DFT (r2SCAN) run on HfMnSb2 (P-3m1), (01-11) surface finished: Ead of O using r²SCAN = -0.156 eV
r²SCAN+rVV10 run on fcc La, (100) surface plane finished: WF = 2.84 eV; vs expt.: La (P63/mmc): work function = 3.5 eV (photoelectric measurement)